Computed values

compound & space group & observed & functional & result \\
\hline
SrCo$_{2}$AsN & Cmcm, No. 63 & - & r²SCAN & magnetic moment 0.0 μB per atom \\
Ca$_{4}$Ga$_{6}$O$_{13}$ & I$\bar{4}$3m, No. 217 & - & r²SCAN & magnetic moment 0.0 μB per atom \\
otavite (CdCO$_{3}$) & - & density 5.0265 g/cm³ (otavite, X-ray) & PBE0 & calculated minimum direct band gap 6.35 eV; ρ 4.94 g/cm³; formation energy with respect to competing phases -208 meV atom⁻¹ \\
LuCu$_{2}$ScS$_{4}$ & Pc, No. 7 & - & r²SCAN & ρ 5.27 g/cm³; formation energy with respect to competing phases 2 meV atom⁻¹; atomisation energy per atom 5.02 eV per atom \\
SrSO4·2H2O & C2/c & - & r2SCAN+rVV10 & calculated minimum direct band gap 6.33 eV \\
Sr$_{5}$La$_{2}$V$_{2}$O$_{11}$ & I4/mmm, No. 139 & - & r2SCAN+U & calculated electronic band gap 0.5 eV \\
HgCd$_{2}$I$_{6}$ & F222, No. 22 & - & GGA-PBE & ρ 3.11 g/cm³; formation energy with respect to competing phases 12 meV atom⁻¹; atomisation energy per atom 1.57 eV per atom \\
delafossite CuAlO2 & R-3m & - & GGA-PBE & G 80 GPa; elastic modulus (E) 207 GPa \\
TiP$_{2}$O$_{6}$ & P$\bar{3}$1c, No. 163 & - & r2SCAN+rVV10 & ρ 2.98 g/cm³; formation energy with respect to competing phases 40 meV atom⁻¹; atomisation energy per atom 5.85 eV per atom \\
Ba$_{2}$HfS$_{4}$ & I4/mmm, No. 139 & - & r²SCAN & optical dielectric constant calculated with r2SCAN 6.15 \\
I$_{2}$O$_{5}$ & Fdd2, No. 43 & I2O5 (P21/c): formation enthalpy -158.1 kJ/mol & r2SCAN+D4 & formation energy per atom -0.2 eV per atom \\
MnFeO$_{2}$(OH)$_{2}$ & Fdd2, No. 43 & - & r2SCAN+U & formation energy with respect to competing phases 26 meV atom⁻¹ \\
CeRuCuP$_{2}$ & P4/nmm, No. 129 & - & r²SCAN & maximum on-site magnetic moment 0.91 μ_B; magnetic polarization J 0.14 T; Fermi-level spin polarization magnitude 40 % \\
CsCr$_{2}$NS$_{2}$ & Pmm2, No. 25 & - & r²SCAN & maximum on-site magnetic moment 2.32 μ_B; magnetic polarization J 0.00 T; energetic preference for ferromagnetism over the lowest-lying alternative ordering -95 meV per magnetic atom \\
NbPO$_{4}$ & Cmcm, No. 63 & - & r²SCAN & calculated electronic band gap 0.5 eV \\
H$_{3}$Br$_{3}$O$_{2}$ & P1, No. 1 & - & optB86b-vdW & calculated electronic band gap 2.1 eV \\